Formula & Space group & Case & measured & Functional & Result \\
\hline
Nb$_{2}$Ag intermetallic & No. 139 & - & - & PET-OMAD-S (machine-learned potential) & formation energy 0.2 eV atom⁻¹ \\
SrPdCd$_{4}$ intermetallic & No. 187 & in the SrPdAg$_{4}$ lattice & - & r²SCAN & electronic DOS in a window of about ±0.2 eV centered on the Fermi energy 0.493 states/eV per atom; isotropically averaged Drude plasma energy 6.235 eV; Drude plasma frequency for light polarized in the basal plane 5.771 eV; ħω_p,c 7.072 eV; product of resistivity and electron mean free path, averaged over directions 11.28 10⁻¹⁶ Ω m²; in-plane ρ$_{0}$ × λ (⊥ c) 13.05 10⁻¹⁶ Ω m² \\
SrAgIn intermetallic & No. 44 & - & - & LDA (VWN) & calculated electronic band gap 0.0 eV \\
AsVO4 & I41/amd & - & - & DFT-LDA & cell volume per atom 11 Å³/atom \\
lanthanum scandium sulfide (LaScS$_{3}$) & No. 63 & - & - & r²SCAN & cell volume per atom 22 Å³/atom \\
CdAl2 & Fm-3m & - & - & GGA-PBEsol & electronic DOS in a window of about ±0.2 eV centered on the Fermi energy 0.324 states/eV per atom; average v$_{F}$ 10.69 10⁵ m/s; modulus of rigidity (Hill average) 7.72 GPa; E$_{Hill}$ 22.23 GPa; elastic modulus C$_{11}$ 65.28 GPa; elastic modulus C$_{12}$ 60.48 GPa \\
Si$_{2}$CGe & No. 186 & - & - & LDA+SOC & calculated electronic band gap 0.0 eV \\
tin silicide (SnSi$_{3}$) & No. 115 & +3% [100] uniaxial strain, lateral dimensions fixed & - & GGA-PBEsol & E(ε) − E(0) 8.832 meV atom⁻¹; longitudinal stress in uniaxial tension (+) or compression (−) 4.077 GPa \\
barium strontium bismuth oxide (Ba$_{2}$Sr$_{2}$Bi$_{2}$O) & No. 139 & - & - & HSE12+SOC & B$_{0}$ 37 GPa \\
SbPO$_{2}$F$_{6}$ & No. 2 & - & - & r2SCAN+rVV10 & conduction-band effective mass 0.93 m0 \\
tetragonal rutile vanadium(IV) oxide & - & - & - & HSE12s & lowest q = 0 optical phonon frequency ν$_{opt}$ (minus sign if imaginary) -123.8 cm-1 \\
Al3P2N & P-4m2 & - & - & GGA-PBEsol & formation energy -0.7 eV atom⁻¹ \\
lanthanum platinum antimonide (LaPtSb) & No. 109 & - & - & r²SCAN & formation energy -1.3 eV atom⁻¹ \\
magnesium scandium sulfide (Mg$_{3}$ScS$_{4}$) & No. 65 & - & - & GGA-PBEsol & calculated electronic band gap 0.0 eV \\
cadmium(II) selenide & No. 87 & - & CdSe (P63mc): volume 28.05 Å³/atom (diffraction) & GGA-PBEsol & cell volume per atom 34 Å³/atom \\
arsenic(III) oxychloride & No. 129 & in the SbOCl lattice & - & rev-vdW-DF2 & calculated electronic band gap 1.2 eV \\